{"compound": "Lu2GaAlO6", "space_group": "Cm", "method": "DFT-PBEsol", "mean distance from the Lu site to its 6 nearest neighbours [Å]": 2.195}
{"compound": "Cu2Fe2AsSb", "space_group": "P4mm", "method": "DFT-PBEsol", "density of states within about 0.2 eV of the Fermi level [states/eV per atom]": 0.484, "spin polarisation near the Fermi level [%]": -1.25, "largest spin moment on one atom [μB]": 2.300}
{"compound": "AgNbS₃ (silver niobium sulfide)", "space_group": "R3c", "system": "+2.4% [1-100] uniaxial strain", "method": "DFT-PBEsol", "mean transverse strain [%]": -0.997}
{"compound": "rutile (titanium(IV) oxide)", "system": "-0.8% [001] uniaxial strain", "method": "PBE+D3(BJ)-ATM", "remark": "without LO-TO splitting", "highest zone-center phonon frequency [cm⁻¹]": 791, "measured": "unstrained TiO2 (rutile, P42/mnm): highest zone-centre phonon 826 cm⁻¹ (B2g, highest Raman-active mode)"}
{"compound": "ferroelectric lithium metatantalate", "system": "+2% [11-20] uniaxial strain", "method": "DFT-PBEsol", "lattice constant a [Å]": 5.162, "lattice constant c [Å]": 13.71, "density [g/cm³]": 7.351, "mean distance to the nearest neighbour [Å]": 1.950, "shortest distance from O to its first shell of neighbours [Å]": 1.921, "longest distance from O to its first shell of neighbours [Å]": 2.321, "measured": "unstrained LiTaO3 (3m, R3c): density 7.45 g/cm³ (single crystal); unstrained LiTaO3 (R3c): a = 5.143, c = 13.756 Å (single crystal)"}
{"compound": "Cu₂InAlO₄ (copper indium aluminum oxide)", "space_group": "Imm2", "system": "(100) biaxial strain, ε = +0.5%", "method": "DFT-PBE", "longest distance from Al to its first shell of neighbours [Å]": 2.007, "strain normal to the (100) plane [%]": -0.402}
{"compound": "HfZrO4", "space_group": "Pmmn", "system": "-1% uniaxial strain along [100]", "method": "AM05", "remark": "doubtful", "hole mass (harmonic mean over directions) [m_e]": 1.121}
{"compound": "RuNbO₄ (ruthenium niobium oxide)", "space_group": "Cmmm", "method": "DFT-PBE", "volume [Å³ per atom]": 11.4}
{"compound": "rock-salt caesium chloride", "method": "PET-OMat-S+D3(BJ) (machine-learned potential)", "volume [Å³ per atom]": 42.5, "measured": "volume 43.24 Å³/atom (diffraction)"}
{"compound": "ordered CdS₀.₆₂₅Se₀.₃₇₅", "space_group": "P3m1", "method": "DFT-PBEsol", "hole mass (harmonic mean over directions) [m_e]": 0.249}
{"compound": "ordered PbS₀.₅Se₀.₅", "space_group": "P4/mmm", "system": "uniaxial strain ∥ [001]: +3%, transverse dimensions constant", "method": "MACE-MPA-0 (machine-learned potential)", "lowest optical phonon at the zone centre (negative if imaginary) [cm⁻¹]": -72.26}
{"compound": "ordered ZrSe₁.₅S₁.₅", "system": "freestanding sheet, +2% in-plane biaxial strain", "method": "DFT-r2SCAN", "computed band gap [eV]": 1.02}